Computed values

monoclinic Rh₂PtCu₃ [Pm, monoclinic]
functional: GGA-PBEsol
V/N: 12.8 Å³/atom

tetragonal BaGaAlSe₄ [P4/nbm, tetragonal], biaxially strained by +0.75% in the (001) plane
functional: MACE-MPA-0 (machine-learned potential)
V/N: 30.5 Å³/atom

rhombohedral Al₄P₃As [R3m, rhombohedral], biaxially strained by -1.5% in the (0001) plane
functional: OFR2
V/N: 20.5 Å³/atom

cubic Ti₄O [Pm3̄m, cubic]
functional: r²SCAN
V/N: 14.3 Å³/atom

tetragonal HfPtZnCu [I4̄m2, tetragonal]
functional: PET-MAD-S 1.6 (machine-learned potential)
V/N: 15.3 Å³/atom

cubic CoZn [Pm3̄m, cubic]
functional: MACE-MPA-0 (machine-learned potential)
V/N: 12.1 Å³/atom

ThCr2Si2-type SmIr₂Si₂
functional: r²SCAN
V/N: 17.1 Å³/atom

hexagonal RbScO₂ [P6₃/mmc, hexagonal], at 6 GPa
functional: HSE
V/N: 13.9 Å³/atom
observed: RbScO2 (P63/mmc) at ambient pressure: volume 14.63 Å³/atom (diffraction)

orthorhombic SrNiSn₃ [Fmm2, orthorhombic]
functional: HSEsol
V/N: 23.6 Å³/atom
observed: SrNiSn3 (I4mm): volume 24.44 Å³/atom (diffraction)

tetragonal Y₃Ag₂In [P4/mmm, tetragonal]
functional: HSE
V/N: 25.0 Å³/atom

orthorhombic ZrWSi [Ima2, orthorhombic]
functional: rSCAN
V/N: 16.5 Å³/atom

PbGe3Si [Imm2]
functional: r²SCAN
V/N: 25.4 Å³/atom

orthorhombic K₄NaLi₃S₂Se₂ [Fmm2, orthorhombic]
functional: LDA
V/N: 22.3 Å³/atom

tetragonal ZrNbGe₂Sb₂ [P4mm, tetragonal]
functional: mBEEF
V/N: 19.7 Å³/atom

In7PAs4Sb2 [R3m]
functional: GGA-PBEsol
V/N: 29.6 Å³/atom

HgGa4P4S [R3m]
functional: PET-MAD-S 1.6 (machine-learned potential)
V/N: 21.1 Å³/atom